Calculated properties

Compound	Space group	System	Functional	Remark	Result	measured
monoclinic SrBa3AsSbBr2	Pm, no. 6	-	HSE	-	formation energy -1.75 eV atom⁻¹	-
tetragonal FeBa2O2F2	I4/mmm, no. 139	-	HSE03	without LO-TO splitting	highest phonon wavenumber at q = 0 (without LO–TO splitting) 397 cm-1	-
trigonal Al3As2Sb	P3m1, no. 156	(0001)-plane biaxial strain: +1%	PBEsol+D3	-	theoretical band gap 0.72 eV	-
rock-salt ScN	Fm-3m, no. 225	-	PET-OMAD-S (machine-learned potential)	-	bulk modulus B0 194 GPa	bulk modulus = 221 GPa (powder, synchrotron XRD in a diamond anvil cell to 53.9 GPa)
tetragonal NbTaAu2Ag4S8	P-4m2, no. 115	-	r²SCAN+SOC	-	theoretical minimum direct energy gap 1.667 eV	-
triclinic In4Pt7Pd	P-1, no. 2	-	GGA-PBEsol	-	bulk modulus B0 196 GPa	-
tetragonal CuHf2As4	P-4m2, no. 115	-	r²SCAN	-	mass per unit volume 9.371 g cm⁻³; average nearest-neighbor distance ⟨dNN⟩ 2.586 Å; a 3.742 Å; c-axis length 9.111 Å; mean distance d_avg of the 10 nearest atoms from the Hf site 2.869 Å	-
TiSiP2	Pm	-	HSE	without LO-TO splitting	highest phonon wavenumber at q = 0 (without LO–TO splitting) 527 cm-1	-